Simulation summary

Crystal  Space group  System  Functional  V/N [A^3/atom]  experiment
LiOH  R3m, no. 160  -  r²SCAN+rVV10  8  LiOH (P4/nmm): volume = 9.08 Å³/atom (diffraction)
Pb2MoO5  C2/m  -  r2SCAN meta-GGA  18  volume = 17.19 Å³/atom (293 K, diffraction)
Ta₄Co₃Sn₄ intermetallic  P4̄3m, no. 215  no spin  r2SCAN meta-GGA  18  -
Pb₂GaCl₇ (lead gallium chloride)  P31m, no. 157  -  r²SCAN+rVV10  30  -